Calculations on CrS [P63/mmc] with PBEsol+SOC (remark: not the ground state; doubtful) yield a density of states within about 0.2 eV of the Fermi level of 0.756 states/eV per atom.
With PBEsol+DMFT, we obtain for GaNiPtRh [F-43m] a largest lasting moment of a d shell in the paramagnet of 0.626 μB, a largest instantaneous moment of a d shell of 1.177 μB and a mass enhancement of the quasiparticles of 2.179.
With SevenNet-0 (machine-learned potential), we obtain for AgY5Se8 [I-4] ([001]–[100] shear strain: +3.38%) an energy relative to the unstrained cell of 1.266 meV/atom and a shear stress of 0.483 GPa.
With MS1, we obtain for U3O8 [Cmmm] (+1.5% equibiaxial strain in (010)) a net magnetic moment of 0.18 μB per atom.
With SevenNet-l3i5 (machine-learned potential), we obtain for Sn12Cr [Im-3] a formation energy of 0.11 eV per atom.
Calculations on zircon-type VLuO4 [I41/amd] (-0.5% strain applied along the [110] axis) with HSE06 yield a calculated smallest direct gap of 4.444 eV. In the lab, unstrained VLuO4 (I41/amd) shows a band gap of 3.76 eV (optical absorption).
With r2SCAN, we obtain for ordered Si0.5Ge0.5O2 [P21/c] a volume of 8.5 Å³ per atom.
Calculations on Ni2CaSb2 [P4/nmm] with HSE12s yield a calculated band gap of 0.00 eV.
With r2SCAN, we obtain for paramontroseite VO2 a volume of 10.5 Å³ per atom. In the lab, it shows a volume of 11.21 Å³/atom (diffraction).
Calculations on K3NaNb4O12 [Im-3m] (-1.2% biaxial strain in the (111) plane) with M11 yield a calculated smallest direct gap of 8.339 eV.
With PET-OMat-S (machine-learned potential), we obtain for Cu2Au9Mn [P4/mmm] a bulk modulus of 133 GPa.
Calculations on Cu2Cd3Ca2 [C2/m] with BLYP yield a calculated band gap of 0.00 eV.
With PBEsol+SOC, we obtain for InCo2FeN [P4/mmm] a density of states within about 0.2 eV of the Fermi level of 1.053 states/eV per atom, a largest spin moment on one atom of 1.612 μB and a largest orbital moment on one atom, in size of 0.062 μB.
With PBEsol, we obtain for Pd12Pt3Fe [P4/mmm] a density of 13.76 g/cm³, a mean distance to the nearest neighbour of 2.713 Å, a lattice constant a of 3.865 Å, a lattice constant c of 15.49 Å and a mean distance from the Pd site to its 12 nearest neighbours of 2.735 Å.
Calculations on Fr3HF2 [P-3m1] with PBEsol yield a mean electron effective mass of 0.36 electron masses.
With MS0, we obtain for AgNa2RbO2 [I4/mmm] a volume of 18.2 Å³ per atom.
With vdW-DF3-opt2, we obtain for SnCdPbTe3 [P3m1] (+2.4% equibiaxial strain in (0001)) a volume of 31.9 Å³ per atom.
Calculations on Pd3Mg3P4 [P-43m] with MACE-MPA-0 (machine-learned potential) yield a longitudinal speed of sound in a polycrystal of 5.176 km/s, a transverse speed of sound in a polycrystal of 2.315 km/s and an elastic Debye temperature of 289.4 K.
Calculations on Ag2HgSnSTe3 [Cm] (-1.6% biaxial strain in the (010) plane) with PBEsol yield a volume of 29.8 Å³ per atom.
Calculations on Y2Pt2In [P4/mbm] (+3% biaxial strain in the (001) plane) with PBEsol+D3(BJ)+SOC (remark: doubtful) yield a density of states within about 0.2 eV of the Fermi level of 0.517 states/eV per atom.
With HSE06, we obtain for VNa3Te4 [P-43m] (lattice parameters set to Ag3VTe4 values) a calculated band gap of 1.56 eV.
Calculations on VMgO3 [Cmcm] (+2.4% equibiaxial strain in (100)) with CAM-B3LYP yield a largest spin moment on one atom of 1.012 μB.
With CHGNet 0.3.0 (machine-learned potential), we obtain for Ga3AlPAs3 [P3m1] a volume of 22.9 Å³ per atom.
Calculations on GeSe2 [Pa-3] with vdW-DF3-opt1 yield a volume of 24.6 Å³ per atom.